Benchmark for RbAg3S2 (C2/m)

Volume: calculated: AM05 22.74 Å³/atom; SCAN 22.87 Å³/atom; DFT (r2SCAN) 23.23 Å³/atom; SevenNet-0+D3(BJ) (machine-learned potential) 22.37 Å³/atom; r2SCAN+rVV10 22.54 Å³/atom; DFT (PBE) 23.99 Å³/atom; DFT (PBEsol) 22.11 Å³/atom | lab: 23.08 Å³/atom (diffraction)